HSE run on Ag₂Al₂Te₃S (C2, no. 5) finished: ε∞ = 6.74, index of refraction = 2.60, n_max − n_min = 0.060, sub-bandgap reflectance = 0.197, αel = 34.6 Å³ per formula unit
r²SCAN run on Ba₂HfO₂S₂ (I4/mmm, no. 139) finished: ε∞ = 4.97, ionic contribution to the dielectric constant = 69.4, index of refraction = 2.23, n_max − n_min = 0.038, sub-bandgap reflectance = 0.145, αel = 20.0 Å³ per formula unit
HSE run on Sb₄O₅Cl₂ (P2₁/c, no. 14) finished: ε∞ = 4.55, index of refraction = 2.13, n_max − n_min = 0.097, sub-bandgap reflectance = 0.131, αel = 27.5 Å³ per formula unit
r2SCAN and r2SCAN+rVV10 run on Sr₅SnS₆ (C2/m, no. 12) finished: ε∞ = 5.17, ionic contribution to the dielectric constant = 17.8, index of refraction = 2.27, n_max − n_min = 0.004, sub-bandgap reflectance = 0.151, αel = 44.8 Å³ per formula unit
HSE run on Zn₄B₂S₆O₂₅ (P3̄, no. 147) finished: ε∞ = 2.64, index of refraction = 1.63, n_max − n_min = 0.008, sub-bandgap reflectance = 0.057, αel = 35.2 Å³ per formula unit
r2SCAN+U and HSE06 run on W(PO4)F (C2/c) finished: ε∞ = 3.14, ionic contribution to the dielectric constant = 4.34, index of refraction = 1.77, n_max − n_min = 0.079, sub-bandgap reflectance = 0.078, αel = 9.37 Å³ per formula unit
r²SCAN run on antifluorite Ca₂Si finished: ε∞ = 9.69, ionic contribution to the dielectric constant = 6.39, index of refraction = 3.11, n_max − n_min = 0.000, sub-bandgap reflectance = 0.264, αel = 16.3 Å³ per formula unit [observed: Ca2Si (Pnma): refractive index = 3.53 (film, transmission and reflection spectra)]
r²SCAN run on RbIO₄ (I4₁/a, no. 88) finished: ε∞ = 2.56, ionic contribution to the dielectric constant = 2.77, index of refraction = 1.60, n_max − n_min = 0.023, sub-bandgap reflectance = 0.053, αel = 9.35 Å³ per formula unit [observed: refractive index = 1.621 (powder, at 589 nm, along c, grain immersion in white light)]
r2SCAN and r2SCAN+rVV10 run on BaSr2CaSb2O (I4mm) finished: ε∞ = 7.52, ionic contribution to the dielectric constant = 9.99, index of refraction = 2.74, n_max − n_min = 0.077, sub-bandgap reflectance = 0.217, αel = 35.2 Å³ per formula unit
r2SCAN+U and HSE06 run on NaV2O4 (Pmmn) (remark: has imaginary modes) finished: ε∞ = 4.85, index of refraction = 2.20, n_max − n_min = 0.982, sub-bandgap reflectance = 0.141, αel = 11.2 Å³ per formula unit, ωLO,max = 745 cm^-1
HSE run on Cs₂AgTaS₄ (Fddd, no. 70) finished: ε∞ = 3.69, index of refraction = 1.92, n_max − n_min = 0.228, sub-bandgap reflectance = 0.100, αel = 28.7 Å³ per formula unit
HSE run on CaAgScSe₃ (P2₁/m, no. 11) finished: ε∞ = 7.32, index of refraction = 2.71, n_max − n_min = 0.145, sub-bandgap reflectance = 0.212, αel = 22.4 Å³ per formula unit
HSE run on Sr₂CrWO₆ (I4/mmm, no. 139) finished: ε∞ = 4.92, index of refraction = 2.22, n_max − n_min = 0.015, sub-bandgap reflectance = 0.143, αel = 16.5 Å³ per formula unit
HSE run on Ca₂MnO₄ (Cmce, no. 64) finished: ε∞ = 4.95, index of refraction = 2.23, n_max − n_min = 0.057, sub-bandgap reflectance = 0.144, αel = 10.9 Å³ per formula unit
r2SCAN and HSE06 run on SrCrTeO₆ (P3̄1c, no. 163) finished: ε∞ = 3.74, ionic contribution to the dielectric constant = 7.21, index of refraction = 1.93, n_max − n_min = 0.310, sub-bandgap reflectance = 0.101, αel = 14.0 Å³ per formula unit
HSE run on Ca₂AgBiS₄ (Fmm2, no. 42) finished: ε∞ = 8.37, index of refraction = 2.89, n_max − n_min = 0.249, sub-bandgap reflectance = 0.236, αel = 31.3 Å³ per formula unit